GaVC2 [P3m1], under uniaxial strain of +4.5% in the [0001] direction by RPBE => calculated E_g 0.00 eV
InGaS2 [Pm] by PBE+D3(BJ) => atomic volume 23.7 Å³/atom
HfGeO4 [Pnc2] by MACE-MPA-0 (machine-learned potential) (remark: doubtful: it relaxed to a cell whose proportions differ from the given one's by over 8%) => E_form -2.73 eV atom⁻¹
3C-SiC by WC => atomic volume 10.5 Å³/atom; vs expt.: volume = 10.35 Å³/atom (diffraction)
Nb [Im-3m], at 2 GPa by r2SCAN => DOS near E_F (about ±0.2 eV) 1.453 states/eV per atom, average electron speed at the Fermi level 5.829 10⁵ m/s
InF3 [Pm-3m], -2% isotropic strain within the (110) plane by LDA (remark: doubtful; without LO-TO splitting) => top zone-centre optical mode 653 1/cm
Ag6GeMoS8 [Pm] by PBE => CBM effective mass 0.94 mₑ
CsCl-type LiAu [Pm-3m] by PBE => atomic volume 15.1 Å³/atom
GaTaSe4 [P2/m], under uniaxial strain of +1.5% in the [001] direction by rev-vdW-DF2 => DOS near E_F (about ±0.2 eV) 0.293 states/eV per atom, E_strained − E_unstrained 1.297 meV/atom, applied uniaxial stress (σ > 0 for tension) 1.120 GPa
C13Si3 [P3m1] by MACE-MPA-0 (machine-learned potential) => atomic volume 7.4 Å³/atom
CuZr [Cm], +1.5% biaxial strain in the (010) plane by r2SCAN => DOS near E_F (about ±0.2 eV) 0.909 states/eV per atom
CdPTe3 [C2/m], +2.4% isotropic strain within the (001) plane by PBE+D3(BJ) => calculated minimum direct band gap 0.644 eV
purple plague (AuAl2), under uniaxial strain of +0.5% in the [111] direction by PET-OMAD-S (machine-learned potential) => atomic volume 18.1 Å³/atom; vs expt.: unstrained AuAl2 (Fm-3m): volume = 18.00 Å³/atom (diffraction)
HfZrSiGe [Pmma] by PBE => transverse acoustic velocity v_T in polycrystalline form 2.136 km/s, θ_D^el 269.6 K
rock-salt LaAs [Fm-3m], under uniaxial strain of -0.5% in the [111] direction by revPBE+D3(BJ) => lowest Γ-point phonon frequency excluding acoustic modes (imaginary reported as negative) 142.5 1/cm
MnI2 [C2/m], under uniaxial strain of +1.6% in the [010] direction by rev-vdW-DF2 => first-shell Mn bond distance (max.) 2.891 Å, ⟨ε_⊥⟩ -0.417 %